First-principles data

Q: What does r2SCAN give for Cd(SO2)2(AsF6)2 [Fdd2]?
A: The volume per atom is 13.7 Å³/atom.

Q: What does r2SCAN give for tetragonal Ba2Pd3AuGe4 [P-4m2, no. 115]?
A: The volume per atom is 21.5 Å³/atom.

Task: estimate the r2SCAN result for orthorhombic La(OH)2Cl [Pnma, no. 62].
Answer: volume per atom 13.3 Å³/atom

Task: estimate the r2SCAN result for orthorhombic PtAuZn2 [Pmmm, no. 47].
Answer: volume per atom 14.9 Å³/atom

Q: What does r2SCAN give for orthorhombic Nb2RhAu2 [Immm, no. 71]?
A: The volume per atom is 16.6 Å³/atom.

Q: What does r2SCAN give for orthorhombic elemental rubidium (Rb) [Fddd, no. 70]?
A: The volume per atom is 97.3 Å³/atom.
Experiment gives Rb (Im-3m) a volume of 87.10 Å³/atom (5 K, diffraction).

Task: estimate the r2SCAN+U result for tetragonal FrMnF4 [P4/n, no. 85].
Answer: volume per atom 17.4 Å³/atom

Task: estimate the r2SCAN result for tetragonal SrMg2In4 [I4/mmm, no. 139].
Answer: volume per atom 25.9 Å³/atom